First-principles data

K₂NiP₂ (Cmcm, no. 63) by r2SCAN+rVV10 -> ΔH_f -0.6 eV atom⁻¹
RbAuTe (Pmma, no. 51) by r2SCAN+rVV10 -> effective hole mass m_h* along the direction of largest mass 0.76 m0, energy separation between the highest and second-highest valence bands at the VBM k-point 0.60 eV, smallest splitting between the lowest and next conduction bands near the conduction band minimum 0.99 eV, minimum VB1–VB2 splitting over states near the VBM 0.31 eV
wadeite-type K₂Si₄O₉ by DFT (r2SCAN) (remark: without LO-TO splitting) -> highest Γ-point phonon frequency 1206 1/cm [measured: K2Si4O9 (P-1): highest zone-centre phonon = 1154 cm⁻¹ (powder, micro-Raman)]
Cs2RhTlH6 (Fm-3m) by a calculation of effective masses (r2SCAN on HSE06's structure, without spin-orbit coupling) -> direction-averaged hole mass 6.33 m0, electron DOS mass 6.10 m0, minimum directional electron effective mass 0.52 m0, largest principal value of the conduction-band effective mass tensor 0.52 m0, interband spacing to the next-higher band at the electron band edge 0.00 eV, hole density-of-states effective mass 6.68 m0
NiTa2Te5 (Cmcm) by r2SCAN+rVV10 -> cell volume per atom 27 Å3/atom
NaAgO2 (Pnma) by r2SCAN+rVV10 -> average sound velocity v_m 2.67 km s⁻¹, fastest elastic wave speed in any crystal direction 6.67 km s⁻¹, minimum acoustic velocity v_min over all propagation directions 1.93 km s⁻¹, polycrystalline specific acoustic impedance ρv_L 24.8 MRayl, Cahill's glass limit of the phonon thermal conductivity at 300 K 0.90 W/(m·K)
Pb₂ZnWO₆ (R3m, no. 160) by hybrid DFT (HSE06) -> calculated lowest direct bandgap 4.17 eV
Ba₂MoO₅ (P4mm, no. 99) by r2SCAN+U -> magnetization M 0.0 μ_B/atom
RbCu₆P₂ (P4/mmm, no. 123) by r2SCAN+rVV10, from the Fermi surface -> mean plasma frequency 4.51 eV
Na₂Pd(CN)₄ (P1̄, no. 2) by DFT (r2SCAN) -> cell volume per atom 17 Å3/atom
Li₂SnAs₂ (I4̄2d, no. 122) by DFT (r2SCAN) -> magnetization M 0.0 μ_B/atom
Ca2Pd2Be (Immm) by DFT (r2SCAN) -> magnetization M 0.0 μ_B/atom
Li₇Zn₅Ge₃ (Fmm2, no. 42) by DFT (r2SCAN) -> cell volume per atom 15 Å3/atom
PdAsS (Pnma, no. 62) by r2SCAN, from the optical spectrum -> Drude plasma energy ħω_p 3.50 eV
LiTaWO₆ (R3, no. 146) by r2SCAN, of the electrons alone, at long wavelengths -> refr. index 2.258, optical birefringence 0.023
Tl₄V₂O₇ (P3̄m1, no. 164) by r2SCAN+rVV10 -> magnetization M 0.0 μ_B/atom
NaH₂S(SeH) (Cc, no. 9) by DFT (r2SCAN) -> dn_avg/dP 46.69 10⁻³ per GPa, largest longitudinal-mode acousto-optic figure of merit 77.8 10⁻¹⁵ s³/kg, maximum n⁷p²/(ρv) for Brillouin scattering 749.1 10⁻⁹ m² s/kg
MgTiB4 (Immm) by DFT (r2SCAN) -> magnetization M 0.0 μ_B/atom
PdTe (R-3m) by r2SCAN+rVV10, from the Fermi surface -> mean plasma frequency 5.31 eV
CaHgIn₂ (Cmcm, no. 63) by linear response in PBEsol -> total EPC strength 0.59
NaDyTi2O6 (Pmc21) by r2SCAN, for one domain at 0 K -> unsigned longitudinal piezoelectric modulus d in the c direction 15.1 pC/N
Ca4Cu3In2P5 (P-6m2) by hybrid DFT (HSE06) -> magnetization M 0.0 μ_B/atom
CsPbBiS₃ (P2₁/m, no. 11) by r2SCAN, of the electrons alone, at long wavelengths -> optical birefringence 0.587, refr. index 2.862
NaBiTi₂O₆ (R3̄, no. 148) by DFT (r2SCAN) -> cell volume per atom 11 Å3/atom